Calculations on monoclinic K2SCl6 (C2/m) with HLE17 (remark: doubtful) yield a hole effective mass m_h* harmonically averaged over directions of 2.587 mₑ.

With PBEsol+DMFT, we obtain for RuRh5 (P2/m) a calculated bandgap energy of 0.00 eV.

With GGA-PBEsol, we obtain for monoclinic ScNb2Pt6Ni3 (C2/m) a polycrystalline longitudinal sound velocity of 4.999 km/s, an aggregate shear-wave velocity V_S of 2.597 km/s and a Θ_D (elastic) of 355.8 K.

Calculations on trigonal ordered Sn0.5Ge0.5S0.5Se1.5 (P3m1) with PET-OMat-S+D3(BJ) (machine-learned potential) yield a bulk elastic modulus of 42 GPa.

With GGA-PBEsol, we obtain for tetragonal CdPb4SSe4 (I-4m2) a volume per atom of 35.7 Å³ per atom.

With PET-OMAD-S (machine-learned potential), we obtain for trigonal PbSn2Te3 (P-3m1) an elastic constant C44 of 42.66 GPa, a Poisson's ratio ν_H in the Hill approximation of 0.283, a polycrystalline longitudinal sound velocity of 3.147 km/s, an aggregate shear-wave velocity V_S of 1.731 km/s and a Θ_D (elastic) of 181.4 K.

Calculations on MnSn2 (I4/mcm) with GGA-PBEsol yield a volume per atom of 18.7 Å³ per atom. In experiments on it, the volume is 20.13 Å³/atom (diffraction).

Calculations on Ta2Si3C5 (P3m1) with r²SCAN yield a volume per atom of 11.9 Å³ per atom.